Calculated properties

According to MACE-MPA-0 (machine-learned potential), PbTi2SnO6 (space group Fm-3m, no. 225) (at 8 GPa) has a volume of 11.9 Å³ per atom.

According to HSE06, ordered BeSn0.5Ge0.5P0.5As1.5 (space group P1, no. 1) (at 1 GPa) has a longest distance from Ge to its first shell of neighbours of 2.442 Å and a change in volume of -1.264 %.

According to PBEsol, Na3Mn2AsO6 (space group C2/m, no. 12) has a largest spin moment on one atom of 4.336 μB.

At the TASK level, Ga7AlTeSe7 (space group P3m1) (at 2 GPa) shows a calculated smallest direct gap of 1.789 eV.

According to HSE12s, gray As (space group R-3m) (at 1 GPa) has a density of states within about 0.2 eV of the Fermi level of 0.044 states/eV per atom.

According to PET-OMat-S (machine-learned potential), Au5In (space group P2/m) (remark: doubtful; without LO-TO splitting) has a top optical phonon of 126 cm⁻¹.

At the B3LYP level, Rb2AgYF6 (space group Fm-3m, no. 225) (same cell size and shape as Rb2KYF6) shows an onset of strong absorption (10 per μm) of 8.418 eV, a reflectance at 589 nm of 3.093 %, a refractive index at 589 nm of 1.427, an extinction coefficient at 589 nm of 0.000, a refractive index at 193 nm of 1.532 and an extinction coefficient at 193 nm of 0.023.

At the HSE06 level, PbZrO3 (space group P2_1/m, no. 11) (under uniaxial strain of +2.4% in the [010] direction) shows a lattice constant a of 5.647 Å, a lattice constant b of 3.564 Å, a lattice constant c of 7.076 Å, a density of 8.139 g/cm³, a mean distance to the nearest neighbour of 2.105 Å and a shortest distance from Pb to its first shell of neighbours of 2.230 Å. Measurements on unstrained PbZrO3 (Pbam) find a density of 8.3 g/cm³.

At the MACE-MPA-0 (machine-learned potential) level, ScSbRu2O6 (space group C2/m, no. 12) (remark: without LO-TO splitting) shows a top optical phonon of 829 cm⁻¹.

According to r2SCAN, Ca2AgAuAs2 (space group P-6m2, no. 187) has a lattice constant a of 4.432 Å, a lattice constant c of 7.905 Å, a density of 6.604 g/cm³ and a mean distance to the nearest neighbour of 2.783 Å.

At the BLYP level, Ti3ZrC3 (space group Cmcm) (on the lattice of Ti3VC3) shows a density of states within about 0.4 eV of the Fermi level of 0.417 states/eV per atom.

According to PET-OMat-S (machine-learned potential), Nb4Pb4BiSb3 (space group I4mm, no. 107) (remark: without LO-TO splitting) has a top optical phonon of 206 cm⁻¹.

According to HISS, Rh8Ge (space group I4/mmm, no. 139) (biaxially strained by +1.5% in the (110) plane) has a density of states within about 0.2 eV of the Fermi level of 0.849 states/eV per atom.

At the PBEsol level, Pb2CaNSb (space group P4/mmm, no. 123) shows an energy of formation of -0.15 eV per atom.

At the HSEsol level, ordered VPtS3Te0.5Se0.5 (space group Cm, no. 8) (same cell size and shape as Nb2Pt2S6TeSe) shows a largest spin moment on one atom of 1.399 μB.

According to r2SCAN, Ba3RhC3N3 (space group P6_3/m, no. 176) (uniaxially strained by +1.6% along [11-20], zero transverse strain) has a mean distance to the nearest neighbour of 1.767 Å, a shortest distance from Ba to its first shell of neighbours of 2.783 Å and a longest distance from Ba to its first shell of neighbours of 3.608 Å.

According to LAK, PbCuF4 (space group C2/m) (remark: doubtful) has a hole mass (harmonic mean over directions) of 1.757 m_e.

According to PET-OMat-S (machine-learned potential), CePt (space group Cmcm) (+2.4% uniaxial strain along [100]) has a volume of 23.7 Å³ per atom. When unstrained CePt (Cmcm) is measured, the volume is 23.78 Å³/atom (diffraction).

At the r2SCAN level, NaLu2NbO6 (space group R3) (R3 order with 12% unlike pairs) shows an energy relative to the R3 order with 100% unlike pairs of 134.9 meV/atom.

According to r2SCAN, W2CoPt9 (space group P4/mmm, no. 123) has a volume of 15.1 Å³ per atom.

At the HSE06 level, AgAl2S4 (space group P-42m) shows a volume of 22.2 Å³ per atom.

According to r²SCAN+rVV10, W4SeTe7 (space group Pm) (+2.4% uniaxial strain along [100], other dimensions held) (remark: doubtful: two programs disagree under rev-vdW-DF2) has an energy relative to the unstrained cell of 6.088 meV/atom.

At the LDA level, CrIr7 (space group Fm-3m) (+1.5% biaxial strain in the (111) plane) shows a net moment of 0.12 μB per atom.

At the r²SCAN+D3(BJ) level, Nb2MoTe6 (space group C2/m, no. 12) shows a lattice constant a of 17.55 Å, a lattice constant b of 3.635 Å, a lattice constant c of 8.079 Å, a density of 7.254 g/cm³, a mean distance to the nearest neighbour of 2.722 Å and a β of the conventional cell of 111.5 °.